| Compound | Space group | lab value | Theory | Result |
|---|---|---|---|---|
| diamond-cubic germanium | Fd-3m, cubic | a = 5.658 Å (diamond cubic, high purity) | r2SCAN0 | a 5.639 Å |
| AuTeI | P21/c, monoclinic | a = 7.313, b = 7.624, c = 7.255 Å (crystal structure determination, on the paper's own axes) | r2SCAN0 | a 7.774 Å; unit-cell edge length b 7.796 Å; unit-cell parameter c 7.236 Å; interaxial angle β 106.94 ° |
| hafnium germanate (HfGeO4) | I41/a, tetragonal | a = 4.862, c = 10.497 Å | r2SCAN+D4 | a 4.847 Å; unit-cell parameter c 10.494 Å |
| titanium(III) oxychloride (TiOCl) | Pmmn, orthorhombic | a = 3.38 Å (single crystal, X-ray diffraction, on the paper's own axes) | rev-vdW-DF2 | a 3.237 Å; unit-cell edge length b 3.997 Å; unit-cell parameter c 7.508 Å |
| alpha-manganese(II,III) oxide | - | a = 5.763, c = 9.456 Å (diffraction) | PBE+U | a 5.850 Å; unit-cell parameter c 9.697 Å |
| monoclinic silver orthovanadate | - | a = 10.188, b = 4.975, c = 10.201 Å (single crystal, 153 K, single-crystal X-ray diffraction, on the paper's own axes) | DFT (PBEsol) | a 9.890 Å; unit-cell edge length b 5.002 Å; unit-cell parameter c 10.030 Å; interaxial angle β 115.38 ° |
| coulsonite (FeV2O4) | - | a = 8.485 Å (cubic) | DFT (PBE) | a 8.410 Å |
| sodium metasilicate (Na2SiO3) | Cmc21, orthorhombic | a = 10.43, b = 6.02, c = 4.81 Å (diffraction, on the paper's own axes) | BEEF-vdW | a 10.628 Å; unit-cell edge length b 6.155 Å; unit-cell parameter c 4.884 Å |
| zincblende silver iodide | - | a = 6.48 Å (zinc blende (γ)) | RPBE | a 6.792 Å |
| CsSbS2 | P21/c | a = 7.715, c = 7.059 Å (structure determination, on the paper's own axes) | SCAN | a 7.776 Å; unit-cell edge length b 9.813 Å; unit-cell parameter c 7.116 Å; interaxial angle β 101.41 ° |
| C15 LaIr2 | - | a = 7.694 Å (single crystal, single-crystal X-ray diffraction) | r2SCAN+D3 | a 7.667 Å |
| Ba6Al4(B6O13)(B6O14)(BO3)2 | P-1, triclinic | - | r2SCAN+D4 | a 7.004 Å; unit-cell edge length b 13.866 Å; unit-cell parameter c 14.717 Å; α 86.50 °; interaxial angle β 89.04 °; unit cell angle ∠(a, b) 83.37 ° |